With DFT-PBEsol, we obtain for antifluorite Li<sub>2</sub>Se (+1.5% biaxial strain parallel to (001)) a hole mass (harmonic mean over directions) of 0.553 m_e, a shear modulus (Hill average) of 25.99 GPa, a Young's modulus (Hill average) of 61.48 GPa, an energy relative to the unstrained cell of 1.812 meV/atom and a mean in-plane stress, positive in tension of 1.113 GPa.

When unstrained AlSb (F-43m) is measured, the electron mobility is 200 cm²/(V s) (298 K). When unstrained AlSb (zincblende, F-43m) is measured, the hole mobility is 400 cm²/(V s) (300 K). With PBEsol on HSE06 bands + SOC, we obtain for zincblende AlSb (+3% biaxial strain parallel to (001)) an electron mobility at 300 K (mean over directions) of 568.5 cm²/(V s), an electron mobility at 300 K (in the strained plane, on average) of 744.8 cm²/(V s), an electron mobility at 300 K (normal to the strained plane) of 215.8 cm²/(V s), a hole mobility at 300 K (mean over directions) of 1376 cm²/(V s), a hole mobility at 300 K (in the strained plane, on average) of 1051 cm²/(V s) and a hole mobility at 300 K (normal to the strained plane) of 2025 cm²/(V s).

Calculations on IrO<sub>2</sub> [P4<sub>2</sub>/mnm] with DFT-PBE yield a density of states within about 0.2 eV of the Fermi level of 0.500 states/eV per atom.

As measured, BaO (NaCl type, Fm-3m) at ambient pressure has a smallest direct gap of 3.98 eV (single crystal, 2 K, direct gap at X point). Calculations on rocksalt BaO (at 3 gigapascals) with DFT (LDA) yield a calculated smallest direct gap of 1.596 eV.

With MACE-MPA-0 (machine-learned potential), we obtain for CaC6 [Pm-3m] a lowest optical phonon at the zone centre (negative if imaginary) of -370.0 cm⁻¹.

Experiment gives ZrSiO4 (I41/amd) a volume of 10.90 Å³/atom (diffraction). Calculations on zircon (ZrSiO<sub>4</sub>) with DFT-PBE yield a volume of 11.2 Å³ per atom.

With DFT-r2SCAN, we obtain for delta-Al<sub>3</sub>Pd<sub>2</sub> [P-3m1] a density of states within about 0.2 eV of the Fermi level of 0.215 states/eV per atom, a Drude plasma energy (mean over directions) of 5.892 eV, a Drude plasma energy (in the basal plane) of 6.308 eV, a Drude plasma energy (along c) of 4.955 eV, a resistivity times mean free path, ρλ (mean over directions) of 14.63 10⁻¹⁶ Ω m² and a resistivity times mean free path, ρλ (in the basal plane) of 12.88 10⁻¹⁶ Ω m².

With DFT-PBEsol, we obtain for Y2MgB6 [R-3m] a volume of 11.1 Å³ per atom.

Calculations on rocksalt YS [Fm-3m] (+1.6% biaxial strain parallel to (001)) with DFT-r2SCAN yield a phonon-limited resistivity at 300 K of 34.0 μΩ cm.

Calculations on HfZrN2 [P-6m2] with DFT-PBEsol yield an elastic constant C13 of 133.6 GPa, an elastic constant C33 of 557.5 GPa, an elastic constant C44 of 127.0 GPa, a Drude plasma energy (mean over directions) of 5.019 eV, a Drude plasma energy (in the basal plane) of 3.529 eV and a Drude plasma energy (along c) of 7.119 eV.

When unstrained AlN (P63mc) is measured, the volume is 10.43 Å³/atom (diffraction). Calculations on wurtzite AlN [P6<sub>3</sub>mc] (-1.2% axial strain in the [1-100] direction) with DFT-PBE yield a volume of 10.6 Å³ per atom.

Calculations on AuTa<sub>3</sub> [Pm-3n] (lattice fixed to that of Zr<sub>3</sub>Au) with DFT-PBEsol yield a density of states within about 0.2 eV of the Fermi level of 1.556 states/eV per atom.

With DFT-PBE, we obtain for Ru<sub>2</sub>Si [P-62m] (lattice fixed to that of Pd<sub>2</sub>Si) a density of states within about 0.2 eV of the Fermi level of 1.246 states/eV per atom, a spin polarisation near the Fermi level of -14.81 % and a largest spin moment on one atom of 0.234 μB.

With DFT-PBEsol, we obtain for MoP [I4<sub>1</sub>md] (lattice fixed to that of TaP) a mean distance to the nearest neighbour of 2.515 Å and a mean distance from the Mo site to its 6 nearest neighbours of 2.517 Å.

With DFT-r2SCAN, we obtain for In<sub>2</sub>AgTi [P3m1] a resistivity times mean free path, ρλ (in the basal plane) of 16.62 10⁻¹⁶ Ω m² and a resistivity times mean free path, ρλ (along c) of 68.55 10⁻¹⁶ Ω m².

Calculations on ZnBeSeTe [R3m] (-3% biaxial strain parallel to (0001)) with DFT-PBEsol yield a transverse speed of sound in a polycrystal of 2.545 km/s and an elastic Debye temperature of 305.7 K.